Computed values

As measured, CsNO3 (P31) has a = 10.95, c = 7.8 Å (diffraction). PBE predicts that trigonal caesium nitrate has a unit-cell parameter a of 11.205 Å and a unit-cell parameter c of 7.926 Å.